Calculated properties

At the SCAN level, PbCaZr2O6 (P4/mmm) shows a V/N of 14.1 Å³/atom.
At the PBE+D3 level, cubic K3Sb (Fm-3m) (remark: without LO-TO splitting) shows a highest optical phonon frequency at Γ of 111 cm⁻¹.
According to SCAN, a free-standing 2D crystal of As1 S3 Sb1 (remark: doubtful) has an electron affinity of 4.78 eV.
At the PET-OMat-S (machine-learned potential) level, Cd4 Cs1 P3 (No. 166) shows a bulk modulus B of 36 GPa.
At the PBEsol level, RuCuNi (I4mm) (remark: doubtful) shows a c-axis lattice parameter of 10.87 Å.
At the PBEsol level, Fe2SbBr (R-3m) shows an electronic density of states near the Fermi level (within about 0.2 eV) of 1.366 states/eV per atom, a Fermi-surface average of v_F of 2.020 10⁵ m/s, a spin polarization near the Fermi level of -59.56 % and a largest local magnetic moment (spin contribution) of 2.392 Bohr magnetons.
According to PBE, Fe2 Sb1 (No. 129) (remark: not the ground state; doubtful) has a volumetric mass density of 8.267 g/cc, an average nearest-neighbor distance ⟨d_NN⟩ of 2.602 Å and a mean distance between the Fe site and its first-shell neighbors of 2.657 Å.
According to PW91, a free-standing 2D crystal of I3 Y1 (in the unit cell of SbI3) (remark: without LO-TO splitting) has a highest optical phonon frequency at Γ of 207 cm⁻¹.
According to PBEsol, Ge2 Ni3 Pd1 Si2 (No. 6) (under uniaxial strain of +3% in the [001] direction, other dimensions fixed) (remark: doubtful: the k-mesh, or the interpolation on it, may be too coarse) has an electronic density of states near the Fermi level (within about 0.2 eV) of 0.331 states/eV per atom.
At the PBE level, C1 N1 Ti2 (No. 166) (-1% biaxial strain parallel to (0001)) shows an electronic density of states near the Fermi level (within about 0.2 eV) of 0.337 states/eV per atom, a strain energy of 3.580 meV per atom and an average in-plane stress (tensile positive) of -5.788 GPa.
At the r2SCAN level, C1 N3 Ti8 (No. 21) (+1.2% biaxial strain parallel to (001)) shows a V/N of 13.0 Å³/atom.
According to r2SCAN, alpha-Mg3Bi2 (No. 164) has an elastic stiffness constant C33 of 77.75 GPa, an elastic stiffness constant C44 of 14.04 GPa, a VRH Poisson's ratio of 0.318, a longitudinal wave velocity of the polycrystalline aggregate of 3.297 km/s, a transverse elastic wave velocity in the polycrystal of 1.703 km/s and a Debye temperature from elastic constants of 187.2 K. Measurements on it find a longitudinal speed of sound of 3.12 km/s (polycrystal, resonant ultrasound spectroscopy), a transverse speed of sound of 1.522 km/s (polycrystal, resonant ultrasound spectroscopy) and a Debye temperature of 175 K (single crystal, calorimetric, T^3 term of low-temperature heat capacity).
At the PBEsol level, Au1 Cu1 Sn2 (No. 164) (uniaxial [0001] strain of +3.6%) shows a V/N of 20.5 Å³/atom.
At the r2SCAN level, O9 Sr3 Ti2 Zr1 (No. 123) ((110) in-plane biaxial strain of +2%, no out-of-plane cell relaxation) (remark: doubtful) shows a hole effective mass m_h* harmonically averaged over directions of 1.776 mₑ.
At the HSE06 level, a free-standing 2D crystal of Bi3 Sb1 Te6 (under an in-plane biaxial strain of -1.5%) shows a valence band maximum below the vacuum level of 5.33 eV.
At the HSE06@PBE level, a free-standing 2D crystal of Sb2 Se3 shows a calculated VBM–CBM gap of 1.22 eV.